Simulation summary

compound	symmetry	case	functional	remark	result	measured
φ-AgIn2	I4/mcm	-3% biaxial strain in the (110) plane	r2SCAN+D4+SOC	-	cell volume per atom 21.7 Å^3/atom	unstrained AgIn2 (I4/mcm): volume 22.17 Å³/atom (diffraction)
Sc2In2Al3N7	R3m	-	DFT-r2SCAN	-	lattice parameter along the a axis 3.082 Å; c lattice constant 53.11 Å; density 5.686 g cm⁻³; mean distance to the closest neighbouring atom 2.154 Å	-
NaLiTa2S4	P-3m1	-1.5% biaxial strain in the (0001) plane	DD-PBE0	-	computed band gap 1.05 eV	-
LaRu2B2	I4/mmm	-	rMS-RPBEl	-	density of states within about 0.2 eV of the Fermi energy 0.476 states/eV per atom	-
Ca2ScAgO4	P4/mmm	-	DFT-r2SCAN	-	electron effective mass m* 1.05 m_e	-
hexagonal trilithium phosphide	-	-	DFT-PBEsol	without LO-TO splitting	highest optical phonon frequency at Γ 492 cm⁻¹	-
ordered AgAlS0.5TeSe0.5	C2	-	TASK	-	electron effective mass m* 0.24 m_e	-
NaZn2AlTe4	I-42m	-	PET-OMat-S (machine-learned potential)	without LO-TO splitting	highest optical phonon frequency at Γ 301 cm⁻¹	-
Ag2VAsO6	P-1	-	TASK	-	computed band gap 1.82 eV	-
Ti3CuZn2	P4mm	-	DFT-PBEsol	-	bulk modulus K 123 GPa	-
chalcopyrite copper aluminum selenide	-	-	DFT-PBEsol	-	cell volume per atom 21.3 Å^3/atom	volume 21.54 Å³/atom (diffraction)
La2NiZn	Amm2	at 1.5 GPa	rVV10	-	density of states within about 0.2 eV of the Fermi energy 1.067 states/eV per atom; ⟨vF⟩ 2.414 10⁵ m/s	-
CuIn3Sb2S2	P-4m2	-	DFT (LDA)	-	cell volume per atom 26.6 Å^3/atom	-
ScAgCuIn	F-43m	-2% biaxial strain in the (001) plane	PET-OMat-S (machine-learned potential)	-	lowest Γ-point phonon frequency excluding acoustic modes (imaginary reported as negative) 101.1 cm⁻¹	-
ordered Hf0.75Ti0.25O2	C2/m	-0.8% biaxial strain in the (001) plane	r2SCAN+D3(BJ)	-	cell volume per atom 11.9 Å^3/atom	-
double perovskite Ba2LuNbO6	-	-	rSCAN	-	cell volume per atom 14.7 Å^3/atom	-
TiRh2Al3	P4/mmm	-0.75% biaxial strain in the (001) plane	PET-OMat-S (machine-learned potential)	-	cell volume per atom 14.4 Å^3/atom	-
Zn2WO4	C2/c	-	DFT-r2SCAN	-	lattice parameter along the a axis 7.925 Å; cell parameter along the b axis 10.90 Å; c lattice constant 4.787 Å; density 6.721 g cm⁻³; mean distance to the closest neighbouring atom 1.872 Å; β angle of the conventional unit cell 115.2 degrees	-
ordered HgPbAs0.5PSb0.5	C2	-	DFT-r2SCAN	-	density 7.439 g cm⁻³; mean distance to the closest neighbouring atom 2.634 Å; lattice parameter along the a axis 13.96 Å; cell parameter along the b axis 6.160 Å; c lattice constant 6.226 Å; β angle of the conventional unit cell 116.4 degrees	-
ordered In0.25Ga0.25Al0.5P	I-4	-	DFT-r2SCAN	-	mean clamped-ion dielectric constant 8.355; directionally averaged long-wavelength refractive index 2.891	-
Cd5SSe2Te2	R3m	-	PET-OMAD-S+D3(BJ) (machine-learned potential)	without LO-TO splitting	highest optical phonon frequency at Γ 285 cm⁻¹	-
RbLi2Bi	R3m	on the lattice of RbLi2Sb	DFT-r2SCAN	-	computed band gap 0.27 eV	-
WCo3Al2	P4/mmm	-1.5% biaxial strain in the (001) plane	MS-PBEl	-	density of states within about 0.2 eV of the Fermi energy 0.387 states/eV per atom; energy difference ΔE with respect to the unstrained lattice 7.511 meV per atom; mean in-plane stress (negative in compression) -6.589 GPa	-
spinel MgV2O4	Fd-3m	+3% biaxial strain in the (001) plane	PBEsol+SOC	not the ground state	density of states within about 0.4 eV of the Fermi energy 0.594 states/eV per atom; highest spin magnetic moment among all atomic sites 1.781 μB; maximum on-site orbital magnetic moment (absolute value) 0.042 μB	MgV2O4 (Fd-3m): ordered moment 0.47 μB (for V, the component along c, at a low temperature, by neutron diffraction, on a single crystal)